Calculated properties

We ran optB88-vdW on a neutral C vacancy defect (site 1 of 7) in C7 Ge1 Si8 in Pm (supercell size: 32 atoms) and found that its DOS near E$_F$ (about ±0.4 eV) is 0.096 states/eV per atom.
When a neutral Al vacancy defect in wurtzite AlP (supercell size: 36 atoms, chemical potential limit: Al-rich) is calculated with PET-OMat-S (machine-learned potential), the E$_{form}$ is 5.25 eV.
We ran DFT-PBEsol on the B2 RbI(110) surface (slab thickness = 12.3 Å) and found that its surface energy per unit area is 0.14 J/m².
In experiments on RuAl (Pm-3m), a = 2.992 Å (diffraction). When B2 RuAl in Pm-3m is calculated with DFT-PBEsol, the unit cell dimension a is 2.975 Å.
We ran PET-OMat-S (machine-learned potential) on ordered Ga$_{0.4}$Al$_{0.6}$P$_{0.4}$As$_{0.6}$ in Cm and found that its frequency of the lowest Γ-point optical mode (negative values denote imaginary frequencies) is 83.15 1/cm.
We ran optB88-vdW on Ga1 Sb1 Se2 Te1 in R3m (remark: doubtful: it includes the strain energy of another functional's geometry) and found that its formation energy per atom is -0.26 eV per atom.
Experiment gives Al1 As1 O4 (alarsite, P3121) a density of 3.32 g/cm³. When Al1 As1 O4 in I$\bar{4}$ is calculated with DFT-PBE, the unit cell dimension a is 5.171 Å, the lattice constant c is 7.635 Å, the crystal density is 2.699 g/cm^3, the mean nearest-neighbour distance is 1.725 Å and the mean separation ⟨d⟩ between arsenic and its 4 closest neighbors is 1.716 Å.
We ran DFT-PBEsol on the (11-20) surface of NaBeAs in P63/mmc (9.6 Å film) and found that its calculated min. direct gap is 1.463 eV.
When a neutral Hf vacancy defect in ordered Hf$_{0.25}$Ti$_{0.75}$O$_2$ in P$\bar{4}$m2 (relative to the pure elements, supercell of 48 atoms) is calculated with RPBE (remark: doubtful: it includes the strain energy of another functional's geometry), the E$_{form}$ is 15.21 eV.
We ran PBE+D3(BJ) on the CsGaS$_2$-mC16(001) surface (slab thickness = 8.3 Å) and found that its ionisation energy is 5.23 eV.
When Hf1 O6 Si1 Sn1 in P2 is calculated with MACE-MPA-0+D3(BJ) (machine-learned potential), the formation energy per atom is -2.59 eV per atom.
When Ag on the Pb site in altaite (PbTe) (1-in-16 replacement) is calculated with SevenNet-0 (machine-learned potential), the substitutional energy is 0.94 eV.
We ran HSE06@PBE on a two-dimensional (2D) nanosheet of O4 S1 Sn1 in Pnma (1-layer) and found that its calculated min. direct gap is 5.611 eV.
We ran MACE-MPA-0 (machine-learned potential) on Eu on the Sr site in Hf1 P2 Sr1 in R$\bar{3}$m (1-in-7 replacement) and found that its substitutional energy is -0.40 eV.
When the Ag1 F2 Li1(100) surface in Pmn2$_1$ (slab thickness = 4.7 Å) is calculated with DFT-PBEsol, the electron affinity is 4.09 eV.
When the (10-10) surface of PdNi in R-3m (6.1 Å film) is calculated with DFT (LDA), the mean nearest-neighbour distance is 2.434 Å, the film thickness t from the outermost nuclear positions is 4.911 Å and the shortest interatomic distance is 2.339 Å.
We ran DFT-r2SCAN on a thin film exposing the (100) face of Ag1 In1 (around 7 Å in thickness, indices relative to the ordered structure's axes, outermost In exchanged for Ga) and found that its vacuum work function is 4.41 eV.
When the As2 K2 Ni1(100) surface in Cmcm (slab thickness = 9.6 Å) is calculated with PET-OMat-S+D3(BJ) (machine-learned potential), the surface energy per unit area is 0.48 J/m².
We ran MACE-MPA-0 (machine-learned potential) on Hf substituting for Ge in Ge3N4 in I-43d (1 in 12) and found that its substitutional energy is -3.02 eV.
We ran DFT-r2SCAN on the pyrite-type IrO$_2$(110) surface (slab thickness = 5.2 Å) (remark: doubtful: it includes the strain energy of another functional's geometry) and found that its surface energy per unit area is 2.16 J/m².
We ran DFT-PBEsol on a neutral C self-interstitial in C1 N2 Ti3 in P$\bar{3}$m1 (supercell size: 24 atoms) and found that its maximum displacement of a host atom from its unrelaxed position is 0.599 Å.
We ran DFT-PBEsol on a neutral O vacancy defect in otavite (CdCO$_3$) (relative to the pure elements, supercell of 30 atoms) and found that its E$_{form}$ is 4.35 eV.
When the Bi3 Ca2 K5(100) surface in I4/mmm (slab thickness = 5.7 Å) is calculated with PET-OMAD-S (machine-learned potential), the surface energy per unit area is 0.25 J/m².
We ran PET-OMAD-S (machine-learned potential) on the Nb1 Pt2(010) surface in Immm (slab thickness = 4.0 Å) and found that its surface energy per unit area is 2.81 J/m².
When Ga on the Sn site in O1 Sn1 in Pmmn (12.5% Ga-doped, under -1.6% (100) epitaxial strain) is calculated with DFT (LDA), the DOS near E$_F$ (about ±0.4 eV) is 0.129 states/eV per atom.
We ran DFT-PBE on Ag substituting for Cu in CuOsO3 in R-3c (1 in 8) and found that its substitutional energy is 1.06 eV.
When the Nb1 Si4 Ti1(110) surface in F222 (slab thickness = 6.2 Å) is calculated with DFT-PBEsol, the surface energy per unit area is 2.69 J/m².
When Ti2PtNiSi2 in Pmn21 is calculated with PET-OMat-S (machine-learned potential), the volume per atom is 14.1 Å^3/atom.
When a neutral Cd vacancy defect in Cd1 O3 Zn2 in Cmc2$_1$ (supercell size: 24 atoms) is calculated with DFT-r2SCAN, the cell spin magnetic moment is 1.921 μ_B and the highest spin magnetic moment among all atomic sites is 0.483 μ_B.
When Zn substituting for In (site 2 of 2) in Zr3Ag3In2 in Pmm2 (1 in 8) is calculated with DFT-PBE, the DOS near E$_F$ (about ±0.4 eV) is 0.800 states/eV per atom.
When the corundum-type Ga$_2$O$_3$(0001) surface (slab thickness = 9.0 Å) is calculated with HSE06@PBE, the ionisation energy is 7.98 eV.
When the ordered HfTa$_{0.5}$Nb$_{0.5}$C$_2$(110) surface in P4/mmm (slab thickness = 6.8 Å) is calculated with DFT-PBE, the surface energy per unit area is 1.51 J/m².